{"formula": "tetragonal CsHf2O6Y", "sg": "P4/mmm, #123", "xc": "PBE", "formation energy [eV/atom]": -3.12}
{"formula": "orthorhombic MnSO4 (manganese sulfate)", "sg": "Cmcm, #63", "case": "spins alternating (001) planes", "xc": "PBEsol", "volume [Å³/atom]": 11.9, "expt.": "MnSO4 (Cmcm): volume 12.09 Å³/atom (diffraction)"}
{"formula": "Cr2CN", "sg": "R-3m", "case": "no spin", "xc": "PBE", "volume [Å³/atom]": 8.4}
{"formula": "cubic GeTi", "sg": "F-43m, #216", "case": "on the lattice of SnGe", "xc": "r2SCAN", "Poisson's ratio (Hill average)": 0.415, "longitudinal speed of sound in a polycrystal [km/s]": 3.505, "transverse speed of sound in a polycrystal [km/s]": 1.335, "elastic Debye temperature [K]": 147.1}
{"formula": "orthorhombic AlGaNi8Y2", "sg": "Cmmm, #65", "xc": "PBEsol", "volume [Å³/atom]": 13.6}
{"formula": "cubic GeIr2Mg", "sg": "Fm-3m, #225", "xc": "r2SCAN", "remark": "without LO-TO splitting", "highest zone-center phonon [cm-1]": 346}
{"formula": "NbAsBr", "sg": "P3m1", "xc": "r²SCAN+rVV10", "density of states within about 0.2 eV of the Fermi level [states/eV per atom]": 0.656, "mean Fermi velocity [10⁵ m/s]": 3.890}
{"formula": "CsCl-type AlPt", "xc": "PBE", "volume [Å³/atom]": 14.8}
{"formula": "PbZnSSe", "sg": "P3m1", "xc": "PBEsol", "hole mass (harmonic mean over directions) [m_e]": 0.709}
{"formula": "rock-salt indium nitride", "sg": "Fm-3m, #225", "case": "on the lattice of ZrN", "xc": "PBE", "shear modulus (Hill average) [GPa]": 118.4, "Young's modulus (Hill average) [GPa]": 301.5, "elastic constant C11 [GPa]": 363.7, "elastic constant C12 [GPa]": 150.4, "elastic constant C44 [GPa]": 127.0, "Poisson's ratio (Hill average)": 0.273}
{"formula": "orthorhombic TiSiO4 (titanium orthosilicate)", "sg": "Cmmm, #65", "xc": "r²SCAN+D3(BJ)", "hole mass (harmonic mean over directions) [m_e]": 1.735, "shear modulus (Hill average) [GPa]": 162.3, "Young's modulus (Hill average) [GPa]": 406.9}
{"formula": "monoclinic Mo3ReS4Se4", "sg": "Pm, #6", "case": "+1.2% biaxial strain in the (001) plane", "xc": "PBE+D3(BJ)", "density of states within about 0.4 eV of the Fermi level [states/eV per atom]": 0.252, "energy relative to the unstrained cell [meV/atom]": 3.176, "mean in-plane stress, positive in tension [GPa]": 2.315}